Computed values

With r2SCAN+rVV10, we obtain for Zn2(PO4)(OH) (space group P-1) a V/N of 10.6 Å³ per atom. In the lab, it shows a volume of 10.82 Å³/atom (diffraction).